Simulation summary

At the PET-OMat-S (machine-learned potential) level, orthorhombic ordered Sc2IrIn0.5Al0.5 (space group Pmmm) shows a V/N of 19.0 Å³/atom.
At the DFT (PBEsol) level, a 2D form of ordered InSe0.5S0.5 (in-plane ε_xx = ε_yy = +1.2%) shows a mean nearest-neighbour distance of 2.591 angstrom, a geometric thickness (center to center of the outermost atoms) of 5.197 angstrom, a shortest In–X distance (X in the first shell) of 2.548 angstrom and a distance from indium to the furthest atom in its first coordination sphere of 2.778 angstrom.
According to DFT (PBEsol), a sheet of C (+1.2% biaxial strain in its plane) has a strain energy E_s of 9.487 meV/atom and a mean normal membrane stress (tension positive) of 4.781 N/m.
At the DFT (PBE) level, trigonal Sn7Si5 (space group P3m1) shows a heat of formation of 0.17 eV/atom.
According to PBE+U, TaNb3V4O20 (space group Pm) has a heat of formation of -2.76 eV/atom.
According to HSE03, SiC7 (space group P-43m) has a calculated energy gap of 3.53 eV.
According to r2SCAN meta-GGA, orthorhombic ordered Ge0.5Sn0.5O2 (space group Cmmm) has a calculated lowest direct band-gap energy E_dir of 1.833 eV.
According to DFT (PBEsol), orthorhombic Bi2TiScO6 (space group Amm2) has a V/N of 13.4 Å³/atom.
At the LDA (VWN) level, monoclinic Ti2ZrMoC4 (space group C2/m) shows a density of states N(E) averaged over approximately E_F ± 0.2 eV of 0.348 states/eV per atom.
Measurements on CdSbS2Br (C2/m) find a volume of 24.56 Å³/atom (293 K, diffraction). According to DFT (PBE), monoclinic CdSbS2Br (space group C2/m) has a V/N of 25.8 Å³/atom.
According to DFT (PBEsol), rhombohedral ordered Mg0.2Zn0.8S0.8Se0.2 (space group R3m) ((10-10)-plane biaxial strain: -0.75%) has a c-axis lattice parameter of 47.18 angstrom, a crystal density of 4.029 g/cc, a mean nearest-neighbour distance of 2.336 angstrom, a shortest Se–X distance (X in the first shell) of 2.400 angstrom, a distance from selenium to the furthest atom in its first coordination sphere of 2.427 angstrom and a lattice strain Δd/d_0 of the (10-10) planes of 0.680 %.
According to DFT (PBE), rhombohedral ordered LiTa0.5Nb0.5O3 (space group R-3) (under 3 GPa) has a V/N of 10.6 Å³/atom.
As measured, Ba2BiNbO6 (double perovskite, R-3) has a band gap of 2.8 eV (film, 300 K, UV-vis-NIR absorption). At the DFT (PBEsol) level, orthorhombic Ba2BiNbO6 (space group Amm2) (under 5 GPa) shows a calculated energy gap of 0.00 eV.
At the SevenNet-l3i5+D3(BJ) (machine-learned potential) level, tetragonal ZnSnO2 (space group P4mm) shows a heat of formation of -1.17 eV/atom.
According to DFT (PBE), LaYO3 (space group P3m1) (-1.2% biaxial strain in the (0001) plane) has a strain energy E_s of 3.677 meV/atom and a mean in-plane stress σ_∥ (positive = tensile) of -3.127 GPa.
At the SevenNet-l3i5 (machine-learned potential) level, rhombohedral MgOsO3 (space group R-3) (remark: doubtful: it relaxed to a cell whose proportions differ from the given one's by over 8%; without LO-TO splitting) shows a highest optical phonon frequency at Γ of 636 cm-1.